Calculated properties

Bi2Sb2SeS3Te2 (Pm) was studied in PET-MAD-S 1.6+D3(BJ) (machine-learned potential), where its mean atomic volume equals 28 A^3/atom.

Within SevenNet-l3i5+D3(BJ) (machine-learned potential), the ordered Mg0.5Zn0.5O(11-20) surface (P3m1) (thickness t = 9.8 Å) is found to have a specific surface energy of 1.4 J m-2.

Within revPBE, NaLiVBiO6 (R3) is found to have a mean atomic volume of 14 A^3/atom.

Within DFT-r2SCAN, a sheet of VCrCl6 is found to have a largest on-site spin moment of 2.927 μB.

PdNiSi2 (P2_1) was studied in DFT-PBEsol, where its mean atomic volume equals 13 A^3/atom.

A slab model of the (100) surface of TaPO5 (around 10 Å in thickness, indices relative to the ordered structure's axes, outermost O exchanged for Se) was studied in HSE06@PBE, where its valence band maximum below the vacuum level equals 6.1 eV.

An ultrathin sheet of HfSeTe (P3m1) (2L) was studied in DFT (LDA) (remark: doubtful), where its E_vac − E_F equals 5.0 eV.

Within HSE06@PBE, a neutral interstitial H atom in PbAl2S4 (Cccm) (28-atom supercell) is found to have a calculated largest gap near E_F of 1.978 eV, a calculated highest occupied to lowest unoccupied eigenvalue gap of 0.735 eV, a net spin magnetisation per cell of 1 μB and a largest on-site spin moment of 0.113 μB.

Within PBE0@PBE, the (010) surface of SnGeO4 (P21/c) (7.0 Å film) is found to have a conduction band minimum below the vacuum level of 5.9 eV.

NiCuAl3 (P3m1) was studied in DFT-PBE, where its mean atomic volume equals 14 A^3/atom.

Within DFT (LDA), N on the O site (2-fold site) in MoO3-II (4.17% N-doped) is found to have a net spin magnetisation per cell of 1 μB and a largest on-site spin moment of 0.630 μB.

the alpha-quartz SiO2(0001) surface (thickness t = 5.5 Å) was studied in DFT-PBE (remark: doubtful: it includes the strain energy of another functional's geometry), where its specific surface energy equals 2.3 J m-2. Experimentally, SiO2 (quartz, P3121) has a mean surface energy of 0.78 J/m² (powder).

An ultrathin sheet of Sc2Te3 (R-3m) (layer number N = 1) was studied in vdW-DF-cx, where its conduction band minimum below the vacuum level equals 4.8 eV.

An ultrathin sheet of SiS2 (P4_2/nmc) (layer number N = 1) was studied in RPBE+D3, where its valence band maximum below the vacuum level equals 5.5 eV.

An ultrathin sheet of PbBr2 (Pnma) (2L) was studied in rev-vdW-DF2, where its valence band maximum below the vacuum level equals 7.0 eV.

Within PET-OMat-S (machine-learned potential), ScHfZr2N (Cmc2_1) is found to have a bulk modulus K of 103 GPa.

HfZrGe2Si2 (F222) was studied in DFT-PBE (remark: doubtful: it includes the strain energy of another functional's geometry), where its ZrGeSi–HfGeSi mixing energy (F222 endmembers as reference) equals -0.276 meV atom⁻¹.

An ultrathin sheet of InTe (P6_3/mmc) (3L) was studied in PBE+D3(BJ), where its valence band maximum below the vacuum level equals 4.9 eV.

Within DFT-PBE, a neutral Ge-site vacancy (site 3 of 3) in ordered Ge0.3Si0.7 (P1) (germanium-rich, 30 atoms/cell) (remark: doubtful) is found to have an energy of formation of 3.4 eV.

A neutral Hf-site vacancy in ordered Hf0.5Ti0.5N (P-6m2) (36-site supercell, all Δμ = 0 relative to the elemental phases) was studied in DFT-PBEsol, where its energy of formation equals 3.9 eV.

A (10-10) film of MgCd2Zn3O6 (about 10 Å thick ({11-20} on the underlying hexagonal axes), with Hg for the outermost Cd) was studied in DFT-PBE, where its mean nearest-neighbour (NN) spacing equals 1.973 angstrom, its out-of-plane distance between the outermost atoms equals 8.633 angstrom and its separation between a replacement atom and the closest atom in the rest of the thin film equals 2.054 angstrom.

Within DFT-r2SCAN, the AlSb(110) surface (thickness t = 4.4 Å) is found to have a conduction band minimum below the vacuum level of 3.6 eV. When it is measured, the electron affinity is 3.6 eV (single crystal, (110) face, 300 K).

SrAg5 (P6/mmm) was studied in DFT-PBE, where its lattice parameter along the a axis equals 5.753 angstrom, its lattice constant c equals 4.673 angstrom, its theoretical density equals 7.772 g cm⁻³, its mean nearest-neighbour (NN) spacing equals 2.942 angstrom and its average distance d_avg from Ag to the 6 nearest atoms equals 2.869 angstrom. Experimentally, it has a = 5.675, c = 4.619 Å (CaCu5 type) and a density of 8.16 g/cm³ (hexagonal).

CdI2-type HfSe2 was studied in DFT (LDA), where its calculated largest gap near E_F equals 0.370 eV and its calculated highest occupied to lowest unoccupied eigenvalue gap equals 0.370 eV. In the lab, it shows a band gap of 1.0 eV (295 K, scanning tunnelling spectroscopy).

In6Ga6P9SbAs2 (Pm) was studied in DFT-PBEsol, where its mean atomic volume equals 24 A^3/atom.

Within DFT-PBE, YScAl4N6 (Pm) is found to have a calculated E_gap of 1.3 eV.

Within PET-OMat-S+D3(BJ) (machine-learned potential), InGa2Al2N5 (Cm) is found to have a formation energy per atom of -0.8 eV/atom.

A neutral Hf-site vacancy in HfGeO4 (Cmmm) (48-site supercell, all Δμ = 0 relative to the elemental phases) was studied in DFT-PBE (remark: doubtful), where its energy of formation equals 15.3 eV.

Within PET-OMat-S (machine-learned potential), a neutral C-site vacancy (next to 6 Hf) in Hf3ZrC3N (Pmmm) (32-site supercell, all Δμ = 0 relative to the elemental phases) is found to have an energy of formation of 2.0 eV.

A neutral As vacancy (next to 6 Ag and 3 Ca) in CaAgAs (P31m) (27-atom cell, from the pure elements) was studied in DFT-PBEsol (remark: doubtful: it includes the strain energy of another functional's geometry), where its energy of formation equals 2.3 eV.

Co2P (P-62m) was studied in LDA (VWN), where its magnetic moment equals 0.3 μ_B/atom.

the InAlPSb(11-20) surface (R3m) (thickness t = 4.3 Å) was studied in DFT-r2SCAN, where its specific surface energy equals 0.5 J m-2.